DFT results

C2H6Cd [P2_1/c, no. 14] (at p = 0.5 GPa) was studied in rVV10 (remark: doubtful), where its hole mass (harmonic mean over directions) equals 3.123 m_e.
Ba8Sn3GeP8 [P1] was studied in PET-OMat-S (machine-learned potential), where its volume equals 32 Å³ per atom.
Within rVV10, C4H9N7 [P2_1/m, no. 11] (at p = 8 GPa) is found to have a calculated smallest direct gap of 4.009 eV.
Within MACE-MPA-0 (machine-learned potential), Y8AlSb3Te4 [R-3m, no. 166] is found to have an elastic constant C44 of 46.49 GPa, a Poisson's ratio (Hill average) of 0.262, a longitudinal speed of sound in a polycrystal of 4.118 km/s, a transverse speed of sound in a polycrystal of 2.340 km/s and an elastic Debye temperature of 250.3 K.
Within TM, Ba3Sr2CaPd3Ag3 [C2, no. 5] (biaxial ε_∥ = -1%, (100) plane) is found to have a density of states within about 0.4 eV of the Fermi level of 0.531 states/eV per atom.
Within r2SCAN, Mo2IrAg2Pt3 [Pmm2] (-3% uniaxial strain along [001], other dimensions held) is found to have a density of states within about 0.2 eV of the Fermi level of 0.846 states/eV per atom, an energy relative to the unstrained cell of 16.36 meV/atom and a uniaxial stress, positive in tension of -12.03 GPa.
BaNa2GeSSe3 [P1, no. 1] was studied in PET-OMAD-S (machine-learned potential), where its transverse speed of sound in a polycrystal equals 2.026 km/s and its elastic Debye temperature equals 227.9 K.
Within PET-OMat-S (machine-learned potential), In2PdHg2Cl8 [C2/m] (remark: doubtful: it includes the strain energy of another functional's geometry) is found to have a formation energy of -0.8 eV per atom.
Within GW (G₀W₀@r2SCAN), Ca3SiO [Imma, no. 74] (uniaxial [100] strain of -2%) is found to have a calculated smallest direct gap of 0.897 eV. In experiments on unstrained Ca3SiO (Imma), the band gap is 0.87 eV (powder, diffuse reflectance).
Sc2PdRh intermetallic [P4/mmm, no. 123] (using the Sc2NiPd cell parameters) was studied in PBEsol, where its density of states within about 0.4 eV of the Fermi level equals 0.547 states/eV per atom.
Within r2SCAN, a nanosheet of ordered InTe0.5Se0.5 is found to have a mean in-plane Young's modulus of the sheet of 48.72 N/m.
Sb4N6Se [Pnnm, no. 58] was studied in SevenNet-l3i5 (machine-learned potential) (remark: doubtful: it relaxed to a cell whose proportions differ from the given one's by over 8%), where its volume equals 23 Å³ per atom.
Cu3Au-type PtNi3 (uniaxial [110] strain of +3%) was studied in LDA, where its net magnetic moment equals 0.5 μB per atom. In the lab, unstrained PtNi3 (Cu3Au type, Pm-3m) shows a saturation moment per atom of 0.415 μB (0 K, ordered state).
Within PET-MAD-S 1.6 (machine-learned potential), Pt4Cu3 intermetallic [I4/mmm, no. 139] is found to have a bulk modulus of 199 GPa.
Within HSE06+D3, SiH4 [C2/c, no. 15] (at p = 8 GPa) (remark: doubtful: two programs disagree under rev-vdW-DF2) is found to have a volume of 8 Å³ per atom.
lead titanium bismuth selenide (Pb2TiBiSe6) [R-3, no. 148] (biaxial ε_∥ = -3%, (0001) plane) was studied in SevenNet-l3i5 (machine-learned potential), where its energy relative to the unstrained cell equals 6.021 meV/atom and its mean in-plane stress, positive in tension equals -1.225 GPa.
Within MS-B86bl, Ti3Sn intermetallic [Pm-3m, no. 221] (remark: doubtful) is found to have a mean Fermi velocity of 1.859 10⁵ m/s.
MgZr8 intermetallic [P6/mmm, no. 191] was studied in PBEsol, where its elastic constant C33 equals 195.9 GPa, its elastic constant C44 equals 36.52 GPa, its Poisson's ratio (Hill average) equals 0.274, its longitudinal speed of sound in a polycrystal equals 5.002 km/s, its transverse speed of sound in a polycrystal equals 2.792 km/s and its elastic Debye temperature equals 330.8 K.
Within PET-MAD-S 1.6 (machine-learned potential), Zn6S3SeTe2 [Cm, no. 8] is found to have a formation energy of -0.8 eV per atom.
palladium sulfide (Pd4S) [P-42_1c, no. 114] was studied in PBEsol+DMFT, where its largest lasting moment of a d shell in the paramagnet equals 0.031 μB, its largest instantaneous moment of a d shell equals 0.711 μB and its mass enhancement of the quasiparticles equals 1.084.
BaTiSe3 [P4mm] was studied in SOGGA, where its bulk modulus equals 60 GPa.
Within HISS, K3Ag3SbAs [R3m] (at 1.5 GPa) is found to have an onset of strong absorption (10 per μm) of 2.357 eV, a reflectance at 589 nm of 31.01 %, a refractive index at 589 nm of 3.478, an extinction coefficient at 589 nm of 0.336, a refractive index at 193 nm of 1.048 and an extinction coefficient at 193 nm of 1.515.
Within r2SCAN, lutetium niobium vanadium oxide (Lu2NbVO8) [C2, no. 5] (at p = 3 GPa) is found to have an onset of strong absorption (10 per μm) of 3.439 eV, a reflectance at 589 nm of 17.47 %, a refractive index at 589 nm of 2.437, an extinction coefficient at 589 nm of 0.000, a refractive index at 193 nm of 2.316 and an extinction coefficient at 193 nm of 1.075.
sodium gold vanadium telluride (NaAu3VTe4) [P-43m, no. 215] was studied in PBEsol, where its volume equals 29 Å³ per atom.